With PET-MAD-S 1.6 (machine-learned potential), we obtain for In5GaAlN7 [R3m] a bulk modulus B of 202 GPa.
When unstrained TiO2 (anatase, I41/amd) is measured, the electron mass is 1 m_e (smallest effective mass, slightly oxygen-deficient). Calculations on ramsdellite TiO₂ (+3% strain applied along the [010] axis) with GFN1-xTB (tight binding) (remark: doubtful) yield an average electron effective mass of 3.78 mₑ.
Calculations on Ru₂TaZr [No. 123] (+1.2% strain applied along the [100] axis) with r2SCAN yield an average volume per atom of 16.6 Å^3/atom.
With PET-OMat-S (machine-learned potential), we obtain for Mn₄Pt₄Fe [No. 139] (remark: without LO-TO splitting) a highest phonon wavenumber at q = 0 (without LO–TO splitting) of 262 cm⁻¹.
With PET-MAD-S 1.6 (machine-learned potential), we obtain for Ag₅F₄Cl [No. 87] (remark: without LO-TO splitting) a highest phonon wavenumber at q = 0 (without LO–TO splitting) of 267 cm⁻¹.
In the lab, Nb2Mg4O9 (P-3c1) shows a volume of 10.79 Å³/atom (diffraction). With MACE-MPA-0 (machine-learned potential), we obtain for Nb₂Mg₄O₉ [No. 150] (P321 ordering, 50% unlike pairs) an average volume per atom of 11.7 Å^3/atom.
Calculations on GaCdSiN₃ [No. 9] (in the unit cell of ZnGaSiN₃) with PBEsol yield a median optical excitation energy of 8.193 eV.
With HISS, we obtain for Cu₃Mn₃Se₈ [No. 166] (↑↑ spin arrangement) a net spin moment of 0.57 μB/atom.
Calculations on Ti5ZnPb2 [I4/mmm] with r2SCAN yield a crystal density of 8.004 g cm⁻³, an average nearest-neighbor distance ⟨d_NN⟩ of 2.870 Å, a length of lattice vector a of 4.238 Å, a lattice parameter c of 16.61 Å and a mean bond length between the Pb site and its 12 nearest neighbours of 3.075 Å.
With PBEsol, we obtain for Cu₂Rh₃Lu₃Mg [No. 38] (under biaxial strain of +1.6% in the (001) plane) a density of states within about 0.2 eV of the Fermi energy of 0.430 states/eV per atom, an energy difference ΔE with respect to the unstrained lattice of 4.036 meV per atom and an avg. in-plane stress (+ = tension) of 2.357 GPa.
Calculations on cubic VSrO₃ [No. 221] with AM05+U yield a net spin moment of 0.20 μB/atom.
Calculations on CoTa₅ [No. 123] with PBEsol yield a lowest q = 0 optical phonon frequency ν_opt (minus sign if imaginary) of 60.81 cm⁻¹.
With PET-MAD-S 1.6 (machine-learned potential), we obtain for Sc₃Cu₃SiSe₈ [No. 81] a bulk modulus B of 49 GPa.
Calculations on Al₃AgPtCo [No. 139] (in the unit cell of CoNiAgAl₃) with PBEsol+SOC yield a density of states within about 0.4 eV of the Fermi energy of 0.401 states/eV per atom, a maximum atom-resolved spin moment of 0.633 μB and a largest single-atom μ_orb (magnitude) of 0.016 μB.
Calculations on VMoReSe₅Te [No. 8] (strained +1.8% in shear between [010] and [100]) with HSE06+D3 (remark: doubtful: the k-points may have missed a band edge, or a crossing of bands) yield a calculated E_g of 1.23 eV.
Calculations on Y₂TeO₆ [No. 121] with G0W0+BSE yield a ground-state direct-exciton binding energy of 1.205 eV, a first bright exciton energy E_X of 4.296 eV and a n at 589 nm including e–h interaction of 1.932.